[DFT-HSE06] In2GaN2As in P3m1: ΔH_f = -0.03 eV/atom
[DFT (LDA)] ordered In0.5Al0.25Ga0.25Te in Cm (remark: doubtful: it includes the strain energy of another functional's geometry): ΔH_f = -0.24 eV/atom
[vdW-DF2] HfIn5Pt4 in C2/m (remark: doubtful: it includes the strain energy of another functional's geometry): ΔH_f = -0.31 eV/atom
[r²SCAN+D3(BJ)] ZrTiSnS6 in Cm: ΔH_f = -1.31 eV/atom
[rMS-RPBEl] Zr6N2O in P-31m: ΔH_f = -1.33 eV/atom
[DFT-PBEsol] La3As2O in Immm: ΔH_f = -1.86 eV/atom
[PET-OMAD-S (machine-learned potential)] CaAgSb in F-43m: ΔH_f = -0.66 eV/atom
[DFT-PBEsol] In6As2PSb3 in C2/m: ΔH_f = -0.02 eV/atom
[r²SCAN+SOC] NbWIrCu in Pmm2: ΔH_f = -0.11 eV/atom
[DFT-r2SCAN] CoNiCu in I4mm: ΔH_f = 0.07 eV/atom
[optPBE-vdW] ordered Cu2SnSe1.5S0.5Te in P1: ΔH_f = -0.23 eV/atom
[SCAN] Ta4GaC2As in P-6m2: ΔH_f = -0.55 eV/atom
[DFT-PBEsol] InPd in P6_3/mmc: ΔH_f = -0.43 eV/atom [expt.: InPd (Pm-3m): formation enthalpy -122.8 kJ/mol (powder, 320 K, liquid-tin solution calorimetry)]
[r²SCAN+rVV10] GeSn8C in R3m: ΔH_f = 0.38 eV/atom
[SevenNet-0 (machine-learned potential)] ZrTi2NbN4 in P4/mmm: ΔH_f = -1.53 eV/atom
[DFT-HSE06] BeZnSe2 in Pmn2_1 (remark: doubtful: it includes the strain energy of another functional's geometry): ΔH_f = -0.88 eV/atom
[PET-OMAD-S (machine-learned potential)] HfPtSi in P-62m: ΔH_f = -1.10 eV/atom
[DFT-r2SCAN] La2Al3C in Imm2: ΔH_f = -0.25 eV/atom
[DFT-HSE06] Hf2ZrCo3Ni3Ga3 in Imm2 (remark: doubtful: it includes the strain energy of another functional's geometry): ΔH_f = -0.64 eV/atom
[DFT-PBEsol] Zr2InB2 in Cmmm: ΔH_f = -0.73 eV/atom
[DFT-PBEsol] RuNi2Zn3 in P4/mmm: ΔH_f = -0.12 eV/atom
[SevenNet-l3i5 (machine-learned potential)] Zr2Se in P-3m1: ΔH_f = -0.84 eV/atom
[DFT-r2SCAN] Ba2MoZnN in P4/mmm (remark: doubtful): ΔH_f = -0.15 eV/atom
[PET-OMat-S (machine-learned potential)] Cu2In4SbPSe4 in C222: ΔH_f = -0.32 eV/atom